{"formula": "CaV3O6", "sg": "C2", "xc": "r2SCAN+U", "magnetic moment [μB per atom]": 0.00}
{"formula": "CoRh2", "sg": "Immm", "xc": "DFT (r2SCAN)", "magnetic moment [μB per atom]": 1.28}
{"formula": "Zn2HgTe2Se", "sg": "Cmc21", "xc": "r2SCAN+rVV10", "magnetic moment [μB per atom]": 0.00}
{"formula": "Ba2HOI", "sg": "Cmme", "xc": "r2SCAN+rVV10", "magnetic moment [μB per atom]": 0.00}
{"formula": "Ni8GeSi2", "sg": "Immm", "xc": "DFT (r2SCAN)", "magnetic moment [μB per atom]": 0.00}
{"formula": "RuNiSc", "sg": "Imma", "xc": "DFT (r2SCAN)", "magnetic moment [μB per atom]": 0.00}
{"formula": "L12 Pt3Cr", "sg": "Pm-3m", "xc": "DFT (r2SCAN)", "remark": "the magnetic order is undecided", "magnetic moment [μB per atom]": 0.00, "lab value": "net moment 0.63 μB/atom (from the magnetisation, on an annealed alloy)"}
{"formula": "Sr3Ge4P6", "sg": "P21/m", "xc": "DFT (r2SCAN)", "magnetic moment [μB per atom]": 0.00}